(11-20) trigonal InAlN₂ surface (P3m1, trigonal), 6.6 Å film by PET-OMAD-S (machine-learned potential) → surface formation energy 1.5 J m⁻²
Mg2CdZnO4 (Amm2), Bi substituting for Cd, 1 in 4 by r2SCAN → a 3.332 Å, unit-cell parameter b 7.875 Å, unit-cell edge length c 8.290 Å, avg. dopant–NN distance (4 neighbors) 2.235 Å, ΔV/V (per-atom volumes) 1.089 %
(100) orthorhombic HfZrN surface (Cmmm, orthorhombic), 7.5 Å film by AM05 → DOS within ~0.2 eV of EF 0.748 states/eV per atom
orthorhombic Cd₄SSe₃ (Pmm2, orthorhombic) by LDA → a 4.216 Å, unit-cell parameter b 8.438 Å, unit-cell edge length c 5.952 Å, D_calc 5.636 g/cm^3, mean nearest-neighbour distance 2.556 Å, average distance from Se to its 4 nearest neighbors 2.604 Å
(001) B1 rubidium fluoride surface, 17.2 Å film by PBE → mean nearest-neighbour distance 2.838 Å, separation of the film's two opposite outermost atomic planes 14.34 Å, min. internuclear distance 2.812 Å
zinc-blende indium mononitride by PBE → incompressibility 121 GPa [measured: InN (wurtzite, P63mc): bulk modulus 139 GPa (X-ray)]
monoclinic SnGe₃SSe₃ (Pm, monoclinic), neutral Sn vacancy, 32-atom cell, from the pure elements by r2SCAN+rVV10 → defect formation enthalpy ΔHf 1.9 eV
K3Ta2NbO9 (P-3m1), neutral Ta vacancy, 30-atom cell by PBE → average nearest-neighbor outward relaxation at the defect site 0.194 Å, displacement d_max of the most displaced host atom 0.348 Å
(001) monoclinic Fe₂Co₂Ni surface (C2/m, monoclinic), 10.9 Å film by vdW-DF-C09 → total magnetic moment per atom 1.9 μ_B/atom
trigonal SrGaGeH (P3m1, trigonal) by PBEsol → a 4.214 Å, unit-cell edge length c 4.879 Å
(11-20) rhombohedral NbSiC₂ surface (R3m, rhombohedral), 6.4 Å film by r2SCAN+rVV10 → electron affinity (EA) 4.1 eV
monoclinic BiSbSeTe₂ (C2/m, monoclinic), sheet, 2 layers by BLYP+D3(BJ) → average electron effective mass 0.09 m₀
Fe6CoPt (P4/mmm) by PBEsol → DOS within ~0.4 eV of EF 0.783 states/eV per atom, spin polarization ratio near the Fermi energy -34.37 %, largest local magnetic moment (spin contribution) 2.697 μ_B
rhombohedral PtTe (R-3m, rhombohedral), neutral Te vacancy, under -1% of biaxial strain in the (0001) plane, 28-atom cell, Te-rich by PBE → defect formation enthalpy ΔHf 1.8 eV
CoAs (Pnma), (010) surface, 3.4 Å film by PBEsol → surface formation energy 0.9 J m⁻²
rhombohedral PbMgSSe (R3m, rhombohedral), Au substitutional on Pb, 1 in 7 by PBEsol → theoretical largest energy gap near the Fermi level 0.790 eV, theoretical highest occupied to lowest unoccupied eigenvalue gap 0.000 eV
monoclinic TiSn₂S₄Se₂ (C2/m, monoclinic) by PBE+D3(BJ) → mean layer spacing 5.760 Å
AlIn3As4 (P-43m), Cd substituting for Al, 1 in 4 by r2SCAN+D4+SOC (remark: doubtful: it includes the strain energy of another functional's geometry) → substitutional energy 1.3 eV
orthorhombic Ge₂NCl (Pmn2₁, orthorhombic), sheet, 1 layer by rev-vdW-DF2 → energy of cleavage 0.3 J m⁻²
tetragonal zinc aluminate (ZnAl₂O₄) (I4₁/amd, tetragonal), Pb substitutional on Al, 1 in 8 by PBE (remark: doubtful) → substitutional energy 7.8 eV
tetragonal thallium monoselenide by optB86b-vdW (remark: doubtful: it includes the strain energy of another functional's geometry) → ΔHf -0.3 eV atom⁻¹ [measured: formation enthalpy -14.57 kcal/mol, or -0.3159 eV/atom (298 K)]
tetragonal BaSrHfZrO₆ (I-4, tetragonal), Nb substitutional on Zr, 1 in 4 by PBEsol (remark: doubtful) → net spin magnetization integrated over the cell 0.000 μ_B, largest local magnetic moment (spin contribution) 0.000 μ_B
orthorhombic CaAg (Cmcm, orthorhombic) by PET-OMat-S (machine-learned potential) → ΔHf -0.3 eV atom⁻¹ [measured: formation enthalpy -56 kJ/mol (by solution calorimetry)]
In4Ga3BAl2Sb10 (C2) by PBEsol+D3 (remark: doubtful: it includes the strain energy of another functional's geometry) → energy relative to the composition-weighted average of In₂Ga₂AlSb₅ and In₂B₂AlSb₅ in their C2221 forms 1.551 meV atom⁻¹